First-principles data

Al3Co3WTi in P-4m2 | GGA-PBEsol | lattice parameter a 3.733 angstrom | unit-cell edge length c 7.384 angstrom
MnSb2O6 in P-31m | GGA-PBEsol | cell volume per atom 12.1 Å³ per atom [experimental value: volume 12.16 Å³/atom (298 K, diffraction)]
Zn3Mg2Se4Te in R3m, neutral antisite tellurium on the selenium sublattice (TeSe) (site 4 of 4), 40-atom supercell | r2SCAN+D3(BJ) | calculated widest band gap in the vicinity of the Fermi level 1.240 eV | calculated E_LUMO − E_HOMO 1.240 eV
Zn3AuIr2 in P4/mmm, aluminum-for-zinc substitution (AlZn) (next to 4 Au, 4 Ir and 6 Zn), 1-in-12 replacement | HSE | substitution energy -1.45 eV
B2 InRh, tantalum-for-rhodium substitution (TaRh), 1-in-16 replacement | HSE | mean density of states in a window of roughly ±0.4 eV centred on E_F 0.383 states/eV per atom
GaPdLa in P-62m | PET-OMat-S (machine-learned potential) | elastic stiffness constant C44 33.94 GPa | ν_VRH 0.365 | longitudinal acoustic velocity (polycrystalline average) 3.570 km/s | polycrystalline shear wave velocity 1.645 km/s | elastic-constant Debye temperature T_D 196.5 K
rutile-type SiO2, hydrogen-for-oxygen substitution (HO), H doping level: 12.5% | r²SCAN | lattice parameter a 4.256 angstrom | unit-cell edge length c 2.674 angstrom | mean dopant–neighbour distance over the 3 closest atoms 1.927 angstrom | relative change in volume per atom 3.454 %
Pb10TeSSe8 in P-1 | HSE | ΔE_f -0.58 eV atom⁻¹
Ag2LaSi2(100) surface in I4/mmm, 8.5-Å-thick slab | LDA | mean density of states in a window of roughly ±0.2 eV centred on E_F 0.499 states/eV per atom
TeSeF in P-1 | SCAN+rVV10 | ΔE_f -0.85 eV atom⁻¹
Ta2NbC3 in P-3m1, neutral Nb vacancy, 48-atom cell, from the pure elements | r²SCAN (remark: doubtful) | formation energy E_f 4.28 eV
Ag2CuAsO4 in P1 | MACE-MPA-0 (machine-learned potential) | ΔE_f -0.78 eV atom⁻¹
WRh2Cu in I4/mmm | GGA-PBEsol | cell volume per atom 13.5 Å³ per atom
Sr3Ga4 in Immm, (100) surface, 8.6 Å film | GGA-PBEsol | calculated E_g 0.00 eV
Al2CuAgS4 in I-42m, lead-for-aluminum substitution (PbAl), 1-in-8 replacement | GGA-PBEsol | calculated widest band gap in the vicinity of the Fermi level 0.586 eV | calculated E_LUMO − E_HOMO 0.000 eV
NiRuCa2Ge2 in P-4m2, cobalt-for-ruthenium substitution (CoRu), 1-in-4 replacement | MACE-MPA-0 (machine-learned potential) | substitution energy 0.22 eV
Au4ScMg2Sr in R-3m, neutral antisite gold on the magnesium sublattice (AuMg), 32-atom supercell | GGA-PBEsol | mean density of states in a window of roughly ±0.4 eV centred on E_F 0.514 states/eV per atom
Hg2Cd2STe3(010) surface in Cm, 11.2-Å-thick slab | HSE | calculated E_g 1.40 eV
GeTe2(110) surface in I-42d, 16.4-Å-thick slab | GGA-PBEsol | average nearest-neighbour interatomic distance 2.613 angstrom | extent of the slab's atomic coordinates along the surface normal 14.44 angstrom | minimum interatomic distance 2.590 angstrom
AlAu2(110) surface in Fm-3m, 4.2-Å-thick slab | r2SCAN+SOC | mean density of states in a window of roughly ±0.2 eV centred on E_F 0.295 states/eV per atom
Mn2NiAl3 in P4/mmm, (101) surface, 8.0 Å film | r²SCAN | mean density of states in a window of roughly ±0.2 eV centred on E_F 0.558 states/eV per atom | spin polarization near the Fermi level -10.12 % | largest on-site spin moment 3.959 μB
Al3GaSb4 in Cc, cadmium-for-aluminum substitution (CdAl) (site 1 of 3), 1-in-12 replacement | PET-OMat-S (machine-learned potential) | substitution energy 0.51 eV
Ti3Ba2Se8 in C2/m | GGA-PBEsol | ΔE_f -1.33 eV atom⁻¹
V2Ni2O7 in C2/m | PET-OMat-S (machine-learned potential) | cell volume per atom 12.3 Å³ per atom [experimental value: V2Ni2O7 (P21/c): volume 11.33 Å³/atom (diffraction)]
In2ZnTi9 in P4/mmm, neutral titanium vacancy (VTi) (site 2 of 4), 24-atom supercell | HSEsol | mean density of states in a window of roughly ±0.4 eV centred on E_F 0.883 states/eV per atom
AuScY2 in Imm2 | r²SCAN | mean density of states in a window of roughly ±0.2 eV centred on E_F 0.852 states/eV per atom | avg. Fermi velocity v_F 3.070 10⁵ m/s
Au3Ba4 in C2/m | HSE | mean density of states in a window of roughly ±0.4 eV centred on E_F 0.598 states/eV per atom | VRH shear modulus G 8.19 GPa | E_VRH 21.45 GPa | ν_VRH 0.309 | longitudinal acoustic velocity (polycrystalline average) 2.184 km/s | polycrystalline shear wave velocity 1.147 km/s
BaNi3Ge2 in P63/mmc, neutral Ni vacancy (12-fold site), 36-atom cell | GGA-PBEsol | mean density of states in a window of roughly ±0.4 eV centred on E_F 0.622 states/eV per atom
Co3Zr2Hf in P-3m1 | HISS (remark: doubtful) | magnetic moment 0.48 μB/atom
Bi3Mg4K2Rb2Sb in I4mm | PET-OMAD-S (machine-learned potential) | K_0 20 GPa
ZnPd4Ba2As3 in P-4m2, neutral antisite zinc on the arsenic sublattice (ZnAs) (5-fold site), supercell size: 30 atoms, reference: pure elements | r²SCAN | formation energy E_f 0.80 eV
RhCsSe2 in P-3m1, neutral cesium vacancy (VCs), 36-atom supercell | HSEsol | largest on-site spin moment 0.052 μB